trigonal Au2 In2 Sb1 [#156] | PBEsol | average volume per atom 23.8 Å3/atom
rhombohedral Cd2 S1 Te1 [#160] | PET-OMAD-S (machine-learned potential) | average volume per atom 29.2 Å3/atom
LaInO3 [Pm-3m] | PET-MAD-S 1.6 (machine-learned potential) | average volume per atom 14.0 Å3/atom; vs measured: LaInO3 (Pnma): volume 13.97 Å³/atom (295 K, diffraction)
MnP-type NiGe, +2% (001) biaxial strain | PET-OMAD-S (machine-learned potential) | average volume per atom 13.3 Å3/atom; vs measured: unstrained NiGe (Pnma): volume 13.40 Å³/atom (diffraction)
trigonal As2 F2 O6 Zr1 [#164], -2.4% axial strain in the [0001] direction | HSE06+D3 | average volume per atom 15.2 Å3/atom
rhombohedral Fe3 Ga1 Mg2 [#166] | LDA | average volume per atom 13.3 Å3/atom
tetragonal Co5 Sb5 V4 [#82], -1% (100) biaxial strain | r2SCAN | average volume per atom 16.5 Å3/atom
tetragonal Al4 Cd1 In2 La1 [#123], +1.5% axial strain in the [110] direction | r2SCAN | average volume per atom 23.3 Å3/atom